Within linear response in r2SCAN, Sc₂GeS (No. 166) is found to have an electron-phonon coupling λ of 0.17. Within r2SCAN+U, MnIn₂F₆ (No. 2) is found to have a volume of 13.8 Å³ per atom. Within Boltzmann transport with scattering in proportion to the density of states (r2SCAN's bands fitted to HSE06's, with spin-orbit coupling), CdZn₄S₅ (No. 160) is found to have a Seebeck coefficient with 10²¹ holes per cm³ at 600 K, with scattering in proportion to the density of states of 40 μV/K. Within r2SCAN, the (103) facet of IrCu₂Ga₇ (No. 128) is found to have a work function of 4.52 eV. Ba6In2O (R-3) was studied in r2SCAN, where its formation energy equals -0.91 eV per atom. half-Heusler TiNiSn (F-43m) was studied in HSE06, where its least vertical distance from the electrons' band to the next, near its edge, in HSE06, up to 5 eV equals 0.98 eV. strontium metavanadate (SrV₂O₆) (No. 62) was studied in a fit to the RPA's screening (on r2SCAN's bands), where its inverse range of the screening equals 1.40 Å⁻¹. γ-calcium sulfate (No. 180) was studied in r2SCAN+rVV10, where its magnetic moment equals 0.00 μB per atom. The (112̄0) facet of Ho₂RuZn₃ (No. 166) was studied in r2SCAN, where its surface energy equals 1.46 J/m². Within r2SCAN, the (211) facet of LaPd₃Se₄ (No. 223) is found to have a work function of 4.88 eV. Mo₃MnB₄ (No. 6) was studied in r2SCAN+DMFT at 600 K with a fixed double counting, paramagnetic, with an assumed rate for phonons, where its resistivity at 600 K by DMFT equals 67 μΩ cm and its Seebeck coefficient at 600 K by DMFT equals 0.7 μV/K. Within r2SCAN, Ta₆SiC₃ (No. 11) is found to have a calculated band gap of 0.00 eV. GdAgSn (No. 186) was studied in r2SCAN, where its largest atomic moment equals 7.15 μB, its magnetisation equals 0.00 T, its size of the spin polarisation at Fermi level equals 0.00 % and its lead of parallel spins over the best other order equals -15 meV per magnetic atom. In the lab, GdAgSn (P63mc) shows an ordered moment of 7.2 μB (polycrystal, for Gd, 4 K, neutron powder diffraction). Mg5(AsO4)3F (P63/m) was studied in r2SCAN, averaged at 300 K, over all directions, where its mean hole mass equals 5.06 mₑ. Within r2SCAN, Ca2Si (Fm-3m) is found to have a bulk modulus of 39 GPa. alpha-zinc orthovanadate was studied in r2SCAN, of the electrons alone, at long wavelengths, where its birefringence equals 0.037 and its refractive index equals 2.141. Within rev-vdW-DF2, tetrafluoroethylene (C₂F₄) (No. 14) is found to have a density of 2.14 g/cm³ and an energy above competing phases of 391 meV/atom. Within a calculation of effective masses (r2SCAN on HSE06's structure, without spin-orbit coupling), TaNbO₄ (No. 4) is found to have a holes' distance to the next band at their edge of 0.46 eV. Within r2SCAN, YZnSn (No. 194) is found to have a calculated band gap of 0.00 eV. Within r2SCAN, the (001) facet of Mo₂Be (No. 140) is found to have a work function of 4.90 eV. Within G0W0 from r2SCAN, Pb₂La₄I₃ (No. 164) (start: r²SCAN) is found to have a quasiparticle weight Z at the Fermi level by G0W0 from r2SCAN of 0.64, a narrowing of the bands at the Fermi level by G0W0 from r2SCAN of -34 % and an occupied bandwidth by G0W0 from r2SCAN of 2.44 eV. Within r2SCAN+rVV10, Tb₂SbN (No. 129) is found to have a formation energy of -1.66 eV per atom. Within r2SCAN+rVV10, TaMo5 (C2/m) is found to have a shear modulus of 123 GPa and a Young's modulus of 319 GPa. Within r2SCAN0, of the electrons alone, at long wavelengths, Cd₃BeTe₄ (No. 121) is found to have a birefringence of 0.022 and a refractive index of 2.574. Within linear response in r2SCAN, La₂Ga₂Se (No. 166) is found to have an electron-phonon coupling λ in r2SCAN, with any correction for spin-orbit coupling of 0.31. LuNiSi₂ (No. 63) was studied in r2SCAN, where its formation energy equals -0.80 eV per atom. The (112) facet of MnNiAs (No. 62) was studied in r2SCAN, where its work function equals 4.44 eV. Within r2SCAN, the (100) surface of A15 Mo3Si (Pm-3n) is found to have a work function of 4.36 eV. Within Boltzmann equation in r2SCAN+rVV10, MgHg3Se4 (P-43m) is found to have a mean width of the phonons, as a share of their frequency, at 300 K by the Boltzmann equation in r2SCAN of 11.58 %. Within r2SCAN+rVV10, Ba2Sr2As2O (I4/mmm) is found to have a calculated band gap of 0.88 eV. Pt₅Ge (No. 12) was studied in PBEsol, where its logarithmic mean energy of the phonons that couple equals 10.3 meV and its product of λ and the phonons' mean square energy equals 51 meV². Within r2SCAN, TiVInC (No. 164) is found to have a formation energy of -0.61 eV per atom.